Calculated properties

| formula | space group | system | experiment | theory | remark | result |
|---|---|---|---|---|---|---|
| monoclinic ordered Sc2Hf0.5Ti0.5Ir3 | C2/m | (100) plane strained biaxially by +1% | - | LDA | - | density of states within about 0.4 eV of the Fermi level 0.510 states/eV per atom |
| rhombohedral RbTlTe | R3m | - | - | PBEsol | - | formation energy -0.6 eV/atom |
| rhombohedral ZrSn2N4 | R3m | - | - | rVV10 | doubtful: it includes the strain energy of another functional's geometry | formation energy -0.3 eV/atom |
| rock-salt CaO | Fm-3m | (111) plane strained biaxially by -0.8% | unstrained CaO (NaCl structure, Fm-3m): smallest direct gap 6.88 eV (2 K, at X) | DD-RSH-CAM | - | calculated smallest direct gap 7.577 eV |
| rhombohedral ordered Sc0.25In0.25Ga0.5N | R-3m | (0001) plane strained biaxially by +1.2% | - | PBEsol | - | lattice constant a 3.158 Å; lattice constant c 30.06 Å; density 6.816 g/cm³; mean distance to the nearest neighbour 2.189 Å; shortest distance from Sc to its first shell of neighbours 2.216 Å; longest distance from Sc to its first shell of neighbours 2.216 Å |
| fcc Cu | - | +1.5% equibiaxial strain in (110), other strain components zero | - | HSE12 | - | density of states within about 0.2 eV of the Fermi level 0.212 states/eV per atom; mean Fermi velocity 15.50 10⁵ m/s |
| hexagonal Ni3Sn | - | (0001) plane strained biaxially by -0.8% | - | LDA+SOC | - | density of states within about 0.2 eV of the Fermi level 0.575 states/eV per atom |
| rhombohedral CdIn4Bi4S | R3m | - | - | PBEsol | - | formation energy 0.0 eV/atom |
| Ca2SiSe5 | Cm | - | - | PBEsol | - | mean distance from the Ca site to its 10 nearest neighbours 3.213 Å |
| rhombohedral Ba2MgRh | R3m | - | - | r2SCAN | - | volume 40 Å³/atom |
| trigonal Li2TiF6 | P-31m | sheared by +2.25% between the [0001] and [1-100] axes | - | r2SCAN | - | static dielectric constant 10 |
| hexagonal GaSi5 | P-6m2 | - | - | PBEsol | - | density of states within about 0.2 eV of the Fermi level 0.436 states/eV per atom; Drude plasma energy (mean over directions) 13.19 eV; Drude plasma energy (in the basal plane) 14.23 eV; Drude plasma energy (along c) 10.79 eV; resistivity times mean free path, ρλ (mean over directions) 4.661 10⁻¹⁶ Ω m²; resistivity times mean free path, ρλ (in the basal plane) 4.116 10⁻¹⁶ Ω m² |
| monoclinic SnAu2Sb | Pm | - | - | r2SCAN+D3(BJ) | - | density of states within about 0.2 eV of the Fermi level 0.408 states/eV per atom; mean Fermi velocity 10.79 10⁵ m/s |
| GaS | Pnnm | +1% uniaxial strain along [100] | unstrained GaS (beta polytype, hexagonal, P63/mmc): band gap 2.59 eV (77 K) | PBEsol+D3(BJ) | - | calculated band gap 1.7 eV |
| cubic NiGaSn | F-43m | - | - | PBEsol | without LO-TO splitting | highest zone-center phonon frequency 202 cm-1 |
| MgYScHfO6 | R3 | -3.6% biaxial strain in the (0001) plane | - | PBEsol | without LO-TO splitting | highest zone-center phonon frequency 699 cm-1 |